Calculated properties

Task: estimate the LDA result for tetragonal Ir-Ni compound Ir8Ni in No. 139 (+1.5% uniaxial strain along [100]).
Answer: calculated band gap 0.00 eV

Task: estimate the LDA (VWN) result for tetragonal lithium lutetium oxide (LiLuO2) in No. 141 (+1.5% biaxial strain in the (110) plane).
Answer: calculated band gap 3.66 eV

Q: What does r2SCAN give for rhombohedral magnesium gallium vanadium oxide (Mg2GaVO6) in No. 146 (on the lattice of Mg2InVO6)?
A: The calculated band gap is 2.24 eV.

Task: estimate the r2SCAN result for tetragonal titanium iron cobalt silicide (TiFeCoSi) in No. 131.
Answer: calculated band gap 0.00 eV

Task: estimate the WC result for MnGa2Se4 in I-4 (+1% uniaxial strain along [001]).
Answer: calculated band gap 1.00 eV
Experimentally, unstrained MnGa2Se4 (defective chalcopyrite, I-4) has a band gap of 2.67 eV (single crystal, 0 K, temperature-dependent optical absorption).

Q: What does HSE12s+SOC give for orthorhombic Al2As3N3P4 in No. 38 (on the lattice of Al2B4N3As3)?
A: The calculated band gap is 0.00 eV.

Q: What does PBEsol+D3 give for C6H28N6S6Pb2 in P-1?
A: The calculated band gap is 1.80 eV.

Q: What does LDA give for trigonal Al5As4InP2 in No. 156 (at 1.5 GPa)?
A: The calculated band gap is 0.52 eV.

Q: What does HSE06 give for Pb3O4 in P42/mbc (-3.6% uniaxial strain along [110], other dimensions held)?
A: The calculated band gap is 2.02 eV.
Experiment gives unstrained Pb3O4 (red lead, P42/mbc) a band gap of 2.14 eV.

Task: estimate the SCAN+rVV10 result for monoclinic Au-Al compound Au7Al3 in No. 12.
Answer: calculated band gap 0.00 eV

Task: estimate the r2SCAN result for tetragonal barium aluminum niobium oxide (BaAl2NbO6) in No. 121 (at 6 GPa).
Answer: calculated band gap 0.00 eV

Task: estimate the HSE06 result for Mo4TiSe8Te2 in P3m1.
Answer: calculated band gap 0.00 eV

Task: estimate the M06-2X result for monoclinic yttrium pentaphosphide (YP5) in No. 11 (+2% uniaxial strain along [100]).
Answer: calculated band gap 2.73 eV

Q: What does HSE06 give for rhombohedral Au-Ag-In-Sn compound Au2AgIn2Sn in No. 160?
A: The calculated band gap is 0.00 eV.

Task: estimate the GW (G0W0 from r2SCAN) result for trigonal Br3FH2Sc2 in No. 156 (+6.75% shear strain between [11-20] and [0001]).
Answer: calculated band gap 4.89 eV

Task: estimate the GW (G0W0 from PBEsol) result for rhombohedral strontium copper fluoride (SrCu6F8) in No. 148 (+0.75% biaxial strain in the (0001) plane).
Answer: calculated band gap 1.37 eV